Calculated properties

UFeC2 (P4/nmm), Zr(U) defect, 1 out of 8 by v2-sregTM → density of states within about 0.4 eV of the Fermi level 0.969 states/eV per atom
RuCo4Al5(110) surface (P4/mmm), t_film = 8.1 Å by HSEsol → work function 4.82 eV
SrCu2SiS4 (I-42m), Ge(Si) defect, 1 out of 4 by LDA → calculated widest gap near the Fermi level 1.053 eV, calculated gap between filled and empty levels 1.053 eV; vs experimental value: undoped SrCu2SiS4 (P3121): band gap 3.04 eV (powder, 295 K, diffuse reflectance)
InNiO3 (R3c) by HISS → net magnetic moment 0.20 μB/atom
Mg2SeI2, Va(Se)^{0} defect in a sheet, 35-atom supercell, elemental reference states by PBEsol+D3 (remark: doubtful: it includes the strain energy of another functional's geometry) → formation energy 4.55 eV
CsClF6(11-20) surface (R-3m), t_film = 14.3 Å by PET-MAD-S 1.6 (machine-learned potential) → surface energy 0.14 J/m2
SrAuBi2(100) surface (P4/nmm), t_film = 4.7 Å by r2SCAN → work function 3.78 eV
Ca2YO3 (C2/m) by HISS → density of states within about 0.4 eV of the Fermi level 0.163 states/eV per atom
ordered ZrS0.5Se1.5 (Pmn21) by r2SCAN+D3(BJ) → formation energy -1.65 eV/atom
delafossite ScCuO2 (R-3m), As substituting for O, 3.85% As by LC-ωPBE → calculated gap between filled and empty levels 6.019 eV, net spin moment of the cell 1 μB, largest spin moment on one atom 0.299 μB
PtNi3 (Cmmm), Al(Pt) defect, 1 out of 8 by r2SCAN → substitution energy -1.28 eV
BiSF (P3m1), sheet, 1 layer by HSE06+D3 (remark: doubtful) → ionization energy 7.63 eV
ZrV2B2 (I4/mmm) by HSE06 (remark: doubtful: it includes the strain energy of another functional's geometry) → formation energy -0.74 eV/atom
La7YCo3 (P3), O(i)^{0} defect, 33-atom simulation cell by mBEEF → density of states within about 0.4 eV of the Fermi level 1.022 states/eV per atom
ordered Zr0.75Ti0.25N(100) surface (I4/mmm), t_film = 6.7 Å by r2SCAN → surface energy 1.50 J/m2
HfTi2Al2 (P4/mbm), (100) surface, 3.7 Å film by HSE06 → work function 4.06 eV
CaY4Rh5(110) surface (P4/mmm), t_film = 9.6 Å by r2SCAN → work function 3.53 eV
Ru4Co(10-11) surface (R-3m), t_film = 9.1 Å by PBEsol → surface energy 3.21 J/m2
1T'-TaTe2 (C2/m), I substituting for Te (site 2 of 3), 1 in 18 by r2SCAN+D3(BJ) (remark: doubtful: the cells may differ in a second way, such as a distortion that only some of them made, so their differences needn't come from the stated change) → substitution energy -0.34 eV
Ca2H3Br (P-3m1), neutral Ca interstitial, 54-atom cell, from the pure elements by MS2 (remark: doubtful: it includes the strain energy of another functional's geometry) → formation energy 5.03 eV
Pd2OCl2 (I41/amd), Va(Cl)^{0} defect, 30-atom supercell, elemental reference states by MACE-MPA-0 (machine-learned potential) (remark: doubtful) → formation energy 2.40 eV
MgCd2Te3 (P3m1), neutral Cd vacancy (site 4 of 4), 36-atom cell by HSE06 → calculated widest gap near the Fermi level 1.638 eV, calculated gap between filled and empty levels 0.000 eV
ordered AgGaS0.5Te1.5 (C2), S(Te)^{0} defect (site 1 of 2), 32-atom supercell, elemental reference states by r2SCAN → formation energy -0.34 eV
ordered Cd0.5Hg0.5S0.25Te0.75(010) surface (Cm), t_film = 9.0 Å by PBEsol → calculated band gap 0.94 eV
SrAg2Al2 (I4/mmm) by PBEsol → density of states within about 0.2 eV of the Fermi level 0.499 states/eV per atom, shear modulus (Hill average) 24.89 GPa, Young's modulus (Hill average) 66.24 GPa, elastic constant C11 93.86 GPa, elastic constant C12 40.96 GPa, elastic constant C13 56.71 GPa
Ir5Al6 (C2/m) by PBEsol → density of states within about 0.4 eV of the Fermi level 0.257 states/eV per atom
Rb2MgClBr3 (Immm) by MS-B86bl → mean electron effective mass 0.41 m_e
TiWMn4 (F-43m) by HISS → density of states within about 0.4 eV of the Fermi level 0.654 states/eV per atom
Nb8Ni (I4/mmm) by r2SCAN → density of states within about 0.2 eV of the Fermi level 0.940 states/eV per atom
ordered Hf2.5Zr0.5ZnO (Amm2) by HSE06 → density of states within about 0.4 eV of the Fermi level 0.420 states/eV per atom, energy of mixing from Zr3ZnO and Hf3ZnO in the Cmcm structure -0.185 meV/atom
Mo8P5 (Pm), neutral Mo vacancy (site 3 of 8), 26-atom cell, Mo-rich by SG4 (remark: doubtful: it includes the strain energy of another functional's geometry) → formation energy 2.18 eV
ordered In0.375Ga0.625Sb (P3m1), Pb(Ga) defect (site 1 of 5), 1 out of 15 by r2SCAN → lattice constant a 4.467 Å, lattice constant c 29.37 Å, mean distance from the doped site to its 4 nearest neighbours 2.952 Å, change in volume per atom 1.537 %